According to LDA, FeB-type titanium monosilicide [No. 62] (+1% uniaxial strain along [010]) has a unit-cell parameter a of 6.379 angstrom, a b of 3.629 angstrom, a c-axis lattice parameter of 4.923 angstrom, a mass per unit volume of 4.426 g cm⁻³, an average nearest-neighbour interatomic distance of 2.456 angstrom and a shortest bond length from Si to its first coordination sphere of 2.387 angstrom. In the lab, TiSi (Pnma) shows a = 6.55, b = 3.64, c = 4.99 Å (published cell of synthetic TiSi, on the paper's own axes). In the lab, unstrained TiSi (Pnma) shows a density of 4.21 g/cm³ (X-ray).
According to LDA, Ge9Sn2Si [No. 8] (+0.75% uniaxial strain along [001]) has an average volume per atom of 23.8 Å^3/atom.
According to revPBE, HfWMo2N4 [No. 10] (at 8 GPa) has an average volume per atom of 10.4 Å^3/atom.
At the PET-OMat-S (machine-learned potential) level, ordered Ga0.8Al0.2P [No. 44] (-3.6% biaxial strain in the (001) plane) shows an average volume per atom of 20.0 Å^3/atom.